Calculated properties

When beta-HfMo$_{2}$O$_{8}$ is calculated with r2SCAN+rVV10, the shear modulus is 51 GPa and the Young's modulus is 132 GPa.

We ran r2SCAN on BaCdO2 [Pnma] and found that its volume is 17 Å³ per atom. Measurements on it find a volume of 16.86 Å³/atom (diffraction).

When the (100) surface plane of Mn$_{15}$Ni$_{16}$Sn [Fm-3m] is calculated with r2SCAN, the surface energy is 2.0 J/m².

When AuCs$_{2}$K$_{2}$ [P4/mmm] is calculated with r2SCAN, the elongation of the equilibrium shape is 1, the flatness of the equilibrium shape is 1 and the share of the equilibrium shape on its main form of face is 40 %.

When AgCdSr$_{2}$ [Amm2] is calculated with r2SCAN, the shear modulus is 11 GPa and the Young's modulus is 29 GPa.

We ran r2SCAN on the (001) surface plane of Co$_{5}$FeGa$_{4}$ [P4/mmm] and found that its surface energy is 2.3 J/m².

We ran r2SCAN+rVV10 on CdMg$_{2}$Se$_{3}$ [Cmc2$_{1}$] and found that its shear modulus is 16 GPa and its Young's modulus is 43 GPa.

We ran PBEsol on BiRh$_{2}$Sb [P-6m2] and found that its net moment is 0.0 μB per atom.